Simulation summary

Q: What does HSE give for Cl2 Cs1 Hg1 N1 O3 (#194)?
A: The theoretical electronic band gap is 4.84 eV.
Experiment gives it a band gap of 3.1 eV.